Relaxed structures from a DFT study of S on C's site in SiC (F-43m)

They can include metastable forms, forms that only their symmetry keeps from distorting, and reference structures, such as a clean host or a free molecule. Many lattices were held, and may come from another functional.

A supercell with the defect (31 C, 1 S and 32 Si atoms, charge +1, net moment 1 μB), relaxed in r2SCAN:
64
Lattice="0 8.7081 0 -8.7081 0 0 0 0 8.7081" pbc="T T T"
S -7.62 1.088 1.089
C -3.265 1.088 1.089
C -5.42 3.288 1.096
C -1.111 3.288 1.082
C -7.62 5.442 1.089
C -3.265 5.442 1.089
C -5.42 7.597 1.082
C -1.111 7.597 1.096
Si -4.344 2.181 2.181
Si -6.527 4.364 2.181
Si -2.193 4.37 2.188
Si -4.338 6.515 2.188
Si -0.004 6.521 2.181
Si -2.187 8.704 2.181
Si -0.177 2.354 2.354
Si -6.354 8.531 2.355
C -5.42 1.095 3.289
C -1.111 1.081 3.289
C -7.612 3.288 3.289
C -3.268 3.267 3.268
C -5.441 5.439 3.268
C -1.09 5.445 3.268
C -7.627 7.597 3.289
C -3.262 7.618 3.268
Si -6.527 2.181 4.364
Si -2.193 2.188 4.371
Si -4.355 4.353 4.353
Si -0.011 4.37 4.371
Si -6.52 6.515 4.371
Si -2.176 6.532 4.353
Si -4.338 8.697 4.371
Si -0.004 8.704 4.364
C -7.62 1.088 5.443
C -3.265 1.088 5.443
C -5.441 3.267 5.44
C -1.09 3.267 5.446
C -7.62 5.442 5.443
C -3.265 5.442 5.443
C -5.441 7.618 5.446
C -1.09 7.618 5.44
Si -4.338 2.188 6.515
Si -0.004 2.181 6.521
Si -6.52 4.37 6.515
Si -2.176 4.353 6.533
Si -4.355 6.532 6.533
Si -0.011 6.515 6.515
Si -6.527 8.704 6.521
Si -2.193 8.697 6.515
C -5.42 1.081 7.597
C -1.111 1.095 7.597
C -7.627 3.288 7.597
C -3.263 3.267 7.618
C -5.441 5.445 7.618
C -1.09 5.439 7.618
C -7.612 7.597 7.597
C -3.268 7.618 7.618
Si -6.354 2.354 8.531
Si -0.177 8.531 8.531
Si -2.187 2.181 8.704
Si -4.338 4.37 8.697
Si -0.004 4.364 8.704
Si -6.527 6.521 8.704
Si -2.193 6.515 8.697
Si -4.344 8.704 8.704

A supercell with the defect (107 C, 1 S and 108 Si atoms, charge +1, net moment 1 μB), relaxed in r2SCAN:
216
Lattice="0 13.0622 0 -13.0622 0 0 0 0 13.0622" pbc="T T T"
S -11.974 1.088 1.089
C -7.616 1.088 1.089
C -3.27 1.089 1.089
C -9.771 3.291 1.093
C -5.443 3.267 1.089
C -1.115 3.291 1.084
C -11.974 5.447 1.089
C -7.609 5.453 1.092
C -3.276 5.453 1.086
C -9.795 7.62 1.089
C -5.443 7.619 1.089
C -1.091 7.62 1.089
C -11.974 9.793 1.089
C -7.609 9.786 1.086
C -3.276 9.786 1.091
C -9.771 11.947 1.084
C -1.115 11.948 1.094
C -5.443 11.972 1.089
Si -8.688 2.18 2.18
Si -4.362 2.181 2.181
Si -10.882 4.375 2.18
Si -6.525 4.357 2.18
Si -2.207 4.384 2.188
Si -8.705 6.537 2.18
Si -4.361 6.538 2.18
Si -0.004 6.539 2.181
Si -10.881 8.7 2.181
Si -6.524 8.701 2.18
Si -2.18 8.702 2.18
Si -8.678 10.855 2.188
Si -4.36 10.882 2.18
Si -0.002 10.865 2.179
Si -6.523 13.058 2.181
Si -2.197 13.06 2.179
Si -0.178 2.356 2.355
Si -10.707 12.884 2.355
C -9.771 1.093 3.292
C -5.443 1.088 3.268
C -1.115 1.083 3.292
C -11.969 3.291 3.292
C -7.617 3.267 3.267
C -3.273 3.27 3.27
C -9.795 5.445 3.267
C -5.443 5.445 3.268
C -1.093 5.45 3.27
C -11.974 7.62 3.268
C -7.617 7.619 3.268
C -3.268 7.62 3.268
C -9.793 9.789 3.27
C -5.442 9.794 3.268
C -1.09 9.794 3.267
C -11.979 11.948 3.292
C -7.612 11.969 3.27
C -3.268 11.972 3.267
Si -10.882 2.18 4.374
Si -6.525 2.18 4.357
Si -2.207 2.188 4.384
Si -8.707 4.355 4.355
Si -4.362 4.36 4.359
Si -0.011 4.384 4.384
Si -10.882 6.537 4.357
Si -6.53 6.533 4.356
Si -2.182 6.539 4.359
Si -8.702 8.701 4.359
Si -4.355 8.707 4.356
Si -0.003 8.702 4.357
Si -10.874 10.855 4.384
Si -6.523 10.88 4.359
Si -2.178 10.884 4.355
Si -8.678 13.052 4.384
Si -4.36 13.059 4.357
Si -0.002 13.06 4.374
C -11.974 1.089 5.447
C -9.795 3.267 5.445
C -5.443 3.267 5.445
C -7.62 5.442 5.443
C -3.268 5.444 5.445
C -9.795 7.619 5.445
C -5.443 7.619 5.444
C -1.091 7.62 5.445
C -7.618 9.795 5.445
C -3.266 9.796 5.443
C -5.442 11.972 5.445
C -1.09 11.972 5.445
C -7.609 1.091 5.453
C -3.276 1.086 5.453
C -1.093 3.27 5.45
C -11.971 5.453 5.453
C -11.976 9.786 5.453
C -9.793 11.97 5.45
Si -8.705 2.18 6.537
Si -4.361 2.181 6.538
Si -0.004 2.181 6.539
Si -10.882 4.357 6.537
Si -6.529 4.357 6.532
Si -2.182 4.36 6.539
Si -8.705 6.533 6.532
Si -4.356 6.534 6.533
Si -0.003 6.538 6.538
Si -10.882 8.701 6.538
Si -6.528 8.706 6.533
Si -2.179 8.707 6.532
Si -8.702 10.88 6.539
Si -4.355 10.883 6.532
Si -0.003 10.882 6.537
Si -10.881 13.058 6.539
Si -6.524 13.059 6.538
Si -2.18 13.059 6.537
C -9.795 1.088 7.62
C -5.443 1.088 7.62
C -1.091 1.088 7.62
C -11.974 3.267 7.62
C -7.617 3.267 7.619
C -3.268 3.267 7.621
C -9.795 5.445 7.619
C -5.443 5.444 7.62
C -1.091 5.445 7.62
C -11.974 7.619 7.62
C -7.618 7.619 7.62
C -3.267 7.619 7.62
C -9.795 9.794 7.621
C -5.443 9.795 7.62
C -1.091 9.794 7.619
C -11.974 11.972 7.62
C -7.617 11.972 7.62
C -3.268 11.972 7.619
Si -10.881 2.181 8.7
Si -6.524 2.18 8.701
Si -2.18 2.18 8.702
Si -8.702 4.36 8.7
Si -4.355 4.357 8.706
Si -0.003 4.357 8.702
Si -10.882 6.538 8.701
Si -6.529 6.534 8.706
Si -2.179 6.533 8.707
Si -8.705 8.707 8.706
Si -4.356 8.706 8.706
Si -0.003 8.701 8.701
Si -10.882 10.882 8.702
Si -6.53 10.883 8.707
Si -2.182 10.88 8.7
Si -8.705 13.059 8.702
Si -4.361 13.059 8.701
Si -0.004 13.058 8.7
C -11.974 1.088 9.793
C -7.609 1.086 9.786
C -3.276 1.091 9.786
C -9.793 3.269 9.789
C -5.442 3.267 9.794
C -1.09 3.267 9.794
C -7.618 5.444 9.795
C -3.266 5.442 9.797
C -11.977 5.453 9.786
C -9.795 7.62 9.794
C -5.443 7.619 9.796
C -1.091 7.619 9.794
C -11.971 9.786 9.786
C -7.62 9.797 9.797
C -3.268 9.795 9.795
C -9.795 11.972 9.794
C -5.443 11.972 9.794
C -1.093 11.969 9.789
Si -8.678 2.188 10.855
Si -4.36 2.18 10.882
Si -0.003 2.18 10.865
Si -10.874 4.385 10.855
Si -6.523 4.36 10.879
Si -2.178 4.355 10.884
Si -8.702 6.539 10.879
Si -4.355 6.533 10.882
Si -0.003 6.537 10.882
Si -10.882 8.703 10.882
Si -6.529 8.707 10.882
Si -2.182 8.701 10.88
Si -8.707 10.884 10.884
Si -4.362 10.88 10.88
Si -0.011 10.855 10.855
Si -10.882 13.06 10.865
Si -6.525 13.059 10.882
Si -2.207 13.052 10.855
C -9.771 1.084 11.948
C -1.115 1.093 11.948
C -11.978 3.291 11.948
C -11.969 11.947 11.948
C -5.443 1.088 11.972
C -7.612 3.269 11.97
C -3.268 3.267 11.972
C -9.793 5.45 11.97
C -5.442 5.445 11.972
C -1.09 5.445 11.972
C -11.974 7.62 11.972
C -7.617 7.62 11.972
C -3.268 7.619 11.972
C -9.795 9.794 11.972
C -5.443 9.794 11.972
C -1.093 9.789 11.97
C -7.617 11.972 11.972
C -3.273 11.97 11.97
Si -10.71 2.352 12.887
Si -0.178 12.884 12.884
Si -6.523 2.181 13.058
Si -2.197 2.18 13.059
Si -8.678 4.385 13.051
Si -4.36 4.357 13.059
Si -0.003 4.375 13.059
Si -10.881 6.539 13.058
Si -6.524 6.538 13.059
Si -2.18 6.537 13.059
Si -8.705 8.703 13.059
Si -4.361 8.701 13.059
Si -0.004 8.7 13.058
Si -10.882 10.865 13.059
Si -6.525 10.882 13.059
Si -2.207 10.855 13.051
Si -8.688 13.06 13.059
Si -4.362 13.058 13.058

A supercell with the defect (31 C, 1 S and 32 Si atoms, charge +1, net moment 1 μB), relaxed in HSE06 with r2SCAN's correction to the forces for the k-mesh:
64
Lattice="0 8.6873 0 -8.6873 0 0 0 0 8.6873" pbc="T T T"
S -7.603 1.085 1.087
C -3.259 1.085 1.087
C -5.408 3.28 1.094
C -1.11 3.28 1.079
C -7.602 5.429 1.087
C -3.259 5.429 1.087
C -5.408 7.578 1.079
C -1.11 7.578 1.094
Si -4.333 2.177 2.175
Si -6.51 4.355 2.175
Si -2.187 4.361 2.182
Si -4.326 6.5 2.182
Si -0.003 6.506 2.175
Si -2.181 8.684 2.175
Si -0.176 2.35 2.348
Si -6.337 8.511 2.348
C -5.408 1.092 3.282
C -1.11 1.078 3.281
C -7.595 3.28 3.282
C -3.261 3.259 3.261
C -5.429 5.426 3.261
C -1.089 5.431 3.26
C -7.609 7.578 3.281
C -3.256 7.599 3.26
Si -4.344 4.343 4.342
Si -2.17 6.518 4.342
Si -6.51 2.177 4.353
Si -2.187 2.184 4.359
Si -0.01 4.361 4.359
Si -6.504 6.5 4.359
Si -4.326 8.677 4.359
Si -0.003 8.684 4.353
C -7.602 1.085 5.431
C -3.259 1.085 5.431
C -5.429 3.259 5.428
C -1.089 3.259 5.433
C -7.602 5.429 5.431
C -3.259 5.429 5.431
C -5.429 7.599 5.433
C -1.089 7.599 5.428
Si -4.326 2.184 6.498
Si -0.003 2.177 6.504
Si -2.17 4.343 6.516
Si -6.504 4.361 6.498
Si -4.344 6.518 6.516
Si -0.01 6.5 6.498
Si -6.51 8.684 6.504
Si -2.187 8.677 6.498
C -5.408 1.078 7.58
C -1.11 1.092 7.579
C -7.61 3.28 7.58
C -3.256 3.259 7.601
C -5.429 5.431 7.601
C -1.089 5.426 7.6
C -7.595 7.578 7.579
C -3.261 7.599 7.6
Si -6.338 2.35 8.509
Si -0.176 8.511 8.509
Si -2.181 2.177 8.682
Si -4.326 4.361 8.676
Si -0.003 4.355 8.682
Si -6.51 6.506 8.682
Si -2.187 6.5 8.676
Si -4.333 8.684 8.682

A supercell with the defect (31 C, 1 S and 32 Si atoms, charge +1, net moment 1 μB), relaxed in PBEsol with r2SCAN's correction to the forces for the k-mesh:
64
Lattice="0 8.7165 0 -8.7165 0 0 0 0 8.7165" pbc="T T T"
S -7.627 1.089 1.09
C -3.27 1.089 1.091
C -5.425 3.292 1.1
C -1.114 3.291 1.082
C -7.628 5.447 1.091
C -3.27 5.447 1.091
C -5.425 7.602 1.082
C -1.115 7.602 1.1
Si -4.347 2.184 2.182
Si -6.532 4.37 2.182
Si -2.195 4.376 2.189
Si -4.341 6.522 2.189
Si -0.003 6.528 2.182
Si -2.189 8.713 2.182
Si -0.178 2.358 2.357
Si -6.358 8.538 2.357
C -5.425 1.098 3.293
C -1.115 1.079 3.294
C -7.619 3.291 3.293
C -3.272 3.27 3.271
C -5.447 5.445 3.271
C -1.092 5.449 3.272
C -7.637 7.602 3.294
C -3.268 7.624 3.272
Si -6.532 2.184 4.368
Si -2.195 2.191 4.374
Si -4.358 4.358 4.356
Si -0.01 4.376 4.374
Si -6.525 6.522 4.374
Si -2.177 6.539 4.356
Si -4.341 8.706 4.374
Si -0.003 8.713 4.368
C -7.628 1.089 5.449
C -3.27 1.089 5.449
C -5.447 3.27 5.446
C -7.628 5.447 5.449
C -3.27 5.447 5.449
C -1.092 7.624 5.447
C -1.092 3.27 5.451
C -5.447 7.624 5.451
Si -4.341 2.192 6.52
Si -0.003 2.184 6.526
Si -6.525 4.376 6.52
Si -2.177 4.358 6.537
Si -4.358 6.539 6.537
Si -0.01 6.522 6.52
Si -6.532 8.713 6.526
Si -2.195 8.706 6.52
C -5.425 1.08 7.604
C -1.114 1.098 7.604
C -7.637 3.292 7.604
C -3.267 3.27 7.626
C -5.447 5.449 7.626
C -1.092 5.445 7.626
C -7.619 7.602 7.604
C -3.272 7.624 7.626
Si -6.356 2.361 8.535
Si -0.178 8.538 8.537
Si -2.189 2.184 8.712
Si -4.341 4.376 8.704
Si -0.003 4.37 8.712
Si -6.532 6.528 8.712
Si -2.195 6.522 8.704
Si -4.347 8.713 8.712
